Simulation summary

r²SCANh gives KLuW2O8 [C2/c] a Debye temperature of 318 K. As measured, KLuW2O8 (C2/c) has a Debye temperature of 303 K (calorimetric, T^3 term of the low-temperature heat capacity).